| Formula | Symmetry | System | Method | Remark | Result | lab value |
|---|---|---|---|---|---|---|
| manganese orthosilicate olivine | - | - | PBE+U | - | compressional wave velocity vp 6.64 km s⁻¹; speed of sound (shear) 3.42 km s⁻¹; Debye characteristic temperature 493 K | longitudinal speed of sound = 6.988 km/s (olivine, single crystal, 298 K, Hill average of single-crystal constants, resonance), transverse speed of sound = 3.636 km/s (olivine, single crystal, 298 K, Hill average of single-crystal constants, resonance), Debye temperature = 535 K (300 K, from elastic constants, derived from measured elastic moduli at T) |
| inyoite (CaB3O3(OH)5·4H2O) | - | - | HSE06+D3 | - | a 8.302 angstrom; length of lattice vector b 11.978 angstrom; c-axis lattice parameter 10.525 angstrom; unit cell parameter beta 114.55 degrees | - |
| α-manganese molybdate | - | - | BEEF-vdW | - | atomic volume 15 A^3/atom | volume = 14.23 Å³/atom (diffraction) |
| m-lithium zirconate | - | - | RPBE | - | a 5.584 angstrom; length of lattice vector b 9.125 angstrom; c-axis lattice parameter 5.539 angstrom; unit cell parameter beta 113.88 degrees | a = 5.422, b = 9.022, c = 5.419 Å (neutron powder diffraction, on the paper's own axes) |
| Al2Fe3Si3O12 garnet | - | - | RPBE | - | atomic volume 10 A^3/atom | volume = 9.54 Å³/atom (100 K, diffraction) |
| BaTe4O9 | C2/c | - | DFT-PBE | - | clamped-ion dielectric permittivity ε(∞) 4.31 | - |
| cubic cesium tin trichloride | - | - | DFT-r2SCAN | - | enthalpy of formation -1.6 eV atom⁻¹ | - |
| beta-germanium telluride | - | - | HSEsol | - | enthalpy of formation 0.0 eV atom⁻¹ | GeTe (R3m): formation enthalpy = -7.8 kcal/mol (298 K) |
| CuCd(SeO3)2 | P21/c | - | BLYP | it relaxed far from the starting structure | atomic volume 18 A^3/atom | volume = 14.13 Å³/atom (293 K, diffraction) |
| RhLa | Cmcm | - | r2SCAN+D3 | - | enthalpy of formation -0.8 eV atom⁻¹ | formation enthalpy = -113 kJ/mol (298 K, high temperature calorimetry) |
| Ni3P (trinickel phosphide) | I-4 | - | r2SCAN-L | - | enthalpy of formation -0.4 eV atom⁻¹ | formation enthalpy = -200.2 kJ/mol (298 K, relative to white phosphorus) |
| ferberite (iron tungstate) | P2/c | - | PBE+U | in its own antiferromagnetic order | magnetization M 0.0 Bohr magnetons per atom | - |
| RhTi | P4/mmm | - | DFT-r2SCAN | - | local spin moment on Ti 0.28 μB | - |
| double perovskite TaAlCa2O6 | - | - | DFT (LDA) | - | clamped-ion dielectric permittivity ε(∞) 4.37 | - |
| PrRu4P12 | Im-3 | - | PBE0 | - | atomic volume 15 A^3/atom | - |
| AgAlTe2 (silver aluminum telluride) | I-42d | on the r2SCAN+rVV10 structure | r2SCAN0 | - | computed smallest direct gap 3.06 eV | band gap = 2.27 eV (300 K, room-temperature measurement quoted from Tell et al.) |